DFT results

[DFT (r2SCAN)] In2Ga3P4As (Cm, no. 8): calculated largest gap near E_F = 0.657 eV, calculated E_gap (HOMO-LUMO) = 0.657 eV
[hybrid DFT (HSE06)] PdPbF6 (R-3, no. 148), chlorine substituting for fluorine, on 1 of 24 sublattice sites: calculated largest gap near E_F = 3.169 eV, calculated E_gap (HOMO-LUMO) = 3.169 eV
[TM] diyttrium triselenide (C2/m, no. 12), neutral selenium vacancy defect (site 2 of 2), 30-atom host supercell (remark: doubtful: the moment doesn't fit the electron count, so bands are partly filled on this k-mesh): calculated largest gap near E_F = 1.147 eV, calculated E_gap (HOMO-LUMO) = 0.000 eV
[hybrid DFT (HSE06)] Hf3SnO8 (P2, no. 3), vanadium substituting for hafnium (site 1 of 3), on 1 of 6 sublattice sites (remark: doubtful): calculated largest gap near E_F = 2.958 eV
[HSEsol] WMo3S6Se2 (Imm2, no. 44): calculated largest gap near E_F = 1.104 eV, calculated E_gap (HOMO-LUMO) = 1.104 eV
[DD-r2SCANH] wolframite-type magnesium molybdate, indium substituting for magnesium, on 1 of 4 sublattice sites: calculated largest gap near E_F = 2.585 eV, calculated E_gap (HOMO-LUMO) = 1.534 eV, cell spin magnetic moment = 0.999 μB, largest single-site spin moment (m_max) = 0.757 μB; vs experiment: undoped MgMoO4 (C2/m): band gap 4.97 eV (single crystal, optical absorption edge)
[HSE06+SOC] NbSe2Br2 (C2/m): calculated largest gap near E_F = 1.817 eV, calculated E_gap (HOMO-LUMO) = 1.817 eV
[GAM] double perovskite Ca2FeSbO6, neutral iron-on-calcium antisite defect, 40-atom host supercell (remark: not the ground state): calculated largest gap near E_F = 1.046 eV, calculated E_gap (HOMO-LUMO) = 0.000 eV